Simulation summary

When BaMn$_{2}$O$_{4}$ (space group No. 11) is calculated with Boltzmann equation in r²SCAN, the relative coherence contribution to the lattice thermal conductivity at 300 K (BTE, r2SCAN) is 9.17 % and the mean relative phonon linewidth at 300 K (BTE, r2SCAN) is 3.27 %.
When HfMoSb$_{4}$ (space group No. 8) is calculated with Boltzmann equation in r²SCAN, the relative coherence contribution to the lattice thermal conductivity at 300 K (BTE, r2SCAN) is 0.69 % and the mean relative phonon linewidth at 300 K (BTE, r2SCAN) is 0.62 %.
We ran Boltzmann equation in r²SCAN on Fe2VAl (space group Fm-3m) and found that its relative coherence contribution to the lattice thermal conductivity at 300 K (BTE, r2SCAN) is 0.16 %, its κ$_{L}$ anisotropy (max/min) at 300 K from the r²SCAN phonon BTE is 1.00, its lattice thermal conductivity along the least conductive direction at 300 K (BTE, r2SCAN) is 89.94 W/(m K), its r2SCAN average phonon linewidth-to-frequency ratio at 300 K is 0.2 % and its avg. lattice thermal conductivity (LTC) at 300 K with the r2SCAN meta-GGA is 89.94 W/(m K). In experiments on it, the thermal conductivity is 26 W/(m K) (polycrystal, 300 K, less the electrons' part, laser flash and 3-omega).
We ran Boltzmann equation in r²SCAN on spinel ZnGa$_{2}$O$_{4}$ (space group No. 227) and found that its relative coherence contribution to the lattice thermal conductivity at 300 K (BTE, r2SCAN) is 3.00 %, its κ$_{L}$ anisotropy (max/min) at 300 K from the r²SCAN phonon BTE is 1.00, its lattice thermal conductivity along the least conductive direction at 300 K (BTE, r2SCAN) is 23.80 W/(m K), its mean relative phonon linewidth at 300 K (BTE, r2SCAN) is 1.50 %, its BTE-calculated mean phonon thermal conductivity κ$_{ph}$ at 300 K using the r²SCAN functional is 23.80 W/(m K) and its mean phonon thermal conductivity κ$_{ph}$ at 300 K and 20 nm grain size calculated with the r2SCAN functional is 5.4 W/(m K). When it is measured, the thermal conductivity is 22.1 W/(m K) (single crystal, 295 K, laser flash diffusivity).